At the LDA+U level, VLu2AsO8 (space group I-4m2) shows a bulk elastic modulus of 162 GPa.
According to PET-MAD-S 1.6 (machine-learned potential), In4Ag4TiZr3 (space group P-43m) has a G_H of 27.63 GPa, a VRH Young's modulus of 75.03 GPa, a highest Γ-point phonon frequency of the simulation cell of 205.6 cm^-1, a mixing energy relative to ZrAgIn and TiAgIn in the F-43m structure of 6.881 meV per atom, a Poisson's ratio ν_H in the Hill approximation of 0.358 and a polycrystalline P-wave velocity of 4.084 km/s.
At the vdW-DF-C09 level, Hg2Sr2PAs (space group P-6m2) (remark: without LO-TO splitting) shows a highest phonon wavenumber at q = 0 (without LO–TO splitting) of 172 cm^-1.
According to DFT-HSE06, Mo2TiWTe8 (space group Pmm2) (at 2 GPa) has a calculated VBM–CBM gap of 0.00 eV.
According to r²SCAN+rVV10, Pt (platinum) has a DOS within ~0.2 eV of E_F of 1.746 states/eV per atom, an average v_F of 4.329 10⁵ m/s, a direction-averaged Drude plasma frequency of 8.925 eV and a (ρλ)_avg over directions of 3.565 10⁻¹⁶ Ω m². In the lab, it shows a plasma energy of 5.1 eV.
At the PET-OMat-S+D3(BJ) (machine-learned potential) level, Ga5P2Sb3 (space group I-4m2) shows a G_H of 34.09 GPa, a VRH Young's modulus of 85.87 GPa, a C11 of 113.0 GPa, a C12 of 23.86 GPa, a C13 of 43.70 GPa and a C33 of 87.73 GPa.
According to DFT-r2SCAN, SnCd2MgO4 (space group R3m) (on the lattice of MgCd2ZnO4) has a DOS within ~0.2 eV of E_F of 0.140 states/eV per atom.
According to rVV10, PtHf2S3Se3 (space group P3m1) has a bulk elastic modulus of 42 GPa.
According to MACE-MPA-0 (machine-learned potential), B2 AlIr (+1.5% biaxial strain in the (110) plane) has a cell volume per atom of 13.9 A^3/atom.
According to WC, AlAuSr2 (space group R3m) has a bulk elastic modulus of 26 GPa.
At the DFT-r2SCAN level, Tl2ZrCl4IBr (space group Cm) (+4.5% biaxial strain in the (001) plane) shows a unit-cell edge length a of 13.76 Å, a unit-cell parameter b of 7.505 Å, a cell length c of 7.227 Å, a density of 4.648 g/cm³, a mean nearest-neighbour distance of 2.734 Å and a minimum distance from Cl to its nearest neighbors of 2.469 Å.
At the DFT-r2SCAN level, KAsF6 (potassium hexafluoroarsenate) (space group R-3) shows a cell volume per atom of 15.1 A^3/atom. When KAsF6 (R-3m) is measured, the volume is 14.11 Å³/atom (diffraction).
According to DFT-r2SCAN, famatinite Cu3SbS4 (space group I-42m) (-2% uniaxial strain along [100]) (remark: without LO-TO splitting) has a highest phonon wavenumber at q = 0 (without LO–TO splitting) of 319 cm^-1. In experiments on Cu3SbS4 (I-42m), the highest zone-centre phonon is 344 cm⁻¹ (film, Raman).
At the DFT (LDA) level, NbS (niobium monosulfide) (space group P-6m2) shows a DOS within ~0.4 eV of E_F of 0.621 states/eV per atom.
According to DFT-HSE06, TaTi5 (space group P-62m) has a minimum optical phonon frequency ω_min at the Γ point (imaginary modes negative) of 71.30 cm^-1.
According to PBEsol+SOC, Sr6AlFeO2 (space group Fm-3m) (-1.5% uniaxial strain along [111]) has a net magnetic moment μ of 0.19 μ_B/atom.